Simulation summary

According to BEEF-vdW, B1 YN has a calculated energy gap of 0.30 eV. Experimentally, it has a band gap of 1.5 eV.
At the SOGGA level, monoclinic NiSrP₆ (C2/m, no. 12) shows a calculated energy gap of 0.00 eV.
At the HSE06 level, tetragonal PbNb₂ (I4/mmm, no. 139) shows a calculated energy gap of 0.00 eV.
According to vdW-DF-cx, tetragonal BiYTe (P4/nmm, no. 129) has a calculated energy gap of 0.00 eV.
At the rev-vdW-DF2+SOC level, MnNi5Fe2 (I4/mmm) (-3% biaxial strain in the (001) plane) shows a calculated energy gap of 0.00 eV.
According to RS-DDH, tetragonal Pb₂OPo (P4/nmm, no. 129) has a calculated energy gap of 0.76 eV.
According to r²SCAN, monoclinic ordered Sn₀.₂₅Ge₀.₇₅O₂ (C2/m, no. 12) (-1% strain applied along the [100] axis) has a calculated energy gap of 2.07 eV.
At the rev-vdW-DF2 level, monoclinic CrAgP₂S₆ (P2/c, no. 13) (remark: not the ground state) shows a calculated energy gap of 0.65 eV. When it is measured, the optical gap is 1.32 eV (300 K, absorption onset from transmission and reflection).
According to r2SCAN+rVV10, monoclinic ordered SnSe₀.₅Te₀.₅ (Cm, no. 8) has a calculated energy gap of 0.47 eV.
According to LAK, K2Cd2STeSe (Cm) has a calculated energy gap of 1.91 eV.
At the optB86b-vdW level, orthorhombic Ru₂PuSi₂ (Fmmm, no. 69) ((001)-plane biaxial strain: +3.6%) (remark: not the ground state) shows a calculated energy gap of 0.00 eV.
At the LDA level, monoclinic As₂SO₂ (C2, no. 5) shows a calculated energy gap of 2.39 eV.
According to r2SCANh, triclinic PbIn₂S₅ (P1, no. 1) (fixed In₂SnS₅ cell) has a calculated energy gap of 1.80 eV.
At the HSE06 level, PbCd4Se5 (Imm2) shows a calculated energy gap of 1.92 eV.
According to HSE06, cubic RhSrAs (P2₁3, no. 198) has a calculated energy gap of 0.00 eV.
According to evGW0@r2SCAN, tetragonal GaScAg₂S₄ (I4̄2m, no. 121) has a calculated energy gap of 2.96 eV.
At the r²SCAN level, tetragonal Pd₃Sc₂Y (P4/mmm, no. 123) ((001)-plane biaxial strain: +1.6%) shows a calculated energy gap of 0.00 eV.
At the PBEsol level, cubic perovskite AlLaO₃ shows a calculated energy gap of 3.47 eV. When AlLaO3 (amorphous) is measured, the band gap is 5.6 eV.
At the r²SCAN level, Ag2PbTe3 (Cmc21) (on the lattice of Ag2GeTe3) shows a calculated energy gap of 0.00 eV.
At the rev-vdW-DF2 level, tetragonal Bi₃Se₃O₂ (I4/mmm, no. 139) (at 6 GPa) shows a calculated energy gap of 0.18 eV.
According to r²SCAN, BaSrZr2O6 (Imm2) (-2% uniaxial strain along [100]) has a calculated energy gap of 4.00 eV.
At the HSE06 level, orthorhombic InNiRhMn (Pmmm, no. 47) shows a calculated energy gap of 0.00 eV.
According to HSE06, rhombohedral Cd₆BeS₇ (R3m, no. 160) has a calculated energy gap of 2.28 eV.
According to LDA, orthorhombic CuSrBaP₂ (Cmc2₁, no. 36) ((001)-plane biaxial strain: +2%) has a calculated energy gap of 0.00 eV.
At the HSE06 level, hexagonal SnAuBa (P6̄m2, no. 187) shows a calculated energy gap of 0.00 eV.
According to TPSSh, MgPb3S4 (C2/m) (-1% biaxial strain in the (001) plane) has a calculated energy gap of 1.06 eV.
At the HSE06 level, In4BAs3Sb2 (Cm) (-1% biaxial strain in the (001) plane) shows a calculated energy gap of 0.25 eV.
At the HSE06 level, monoclinic Mo₆CoTa₂ (C2/m, no. 12) shows a calculated energy gap of 0.00 eV.
According to r²SCAN, tetragonal Cu₈Ru (I4/mmm, no. 139) has a calculated energy gap of 0.00 eV.
According to B1WC, orthorhombic In₂Ba₂O₅ ((001)-plane biaxial strain: +1%) has a calculated energy gap of 2.02 eV. In the lab, In2Ba2O5 (Ima2) shows an optical gap of 2.94 eV (at an unstated temperature, by diffuse reflectance spectroscopy, on a polycrystal).
According to HSE06, monoclinic SnGe₄C (Cm, no. 8) has a calculated energy gap of 0.00 eV.
At the PBE0 level, monoclinic Lu₂OS₂ (P2₁/c, no. 14) shows a calculated energy gap of 4.55 eV.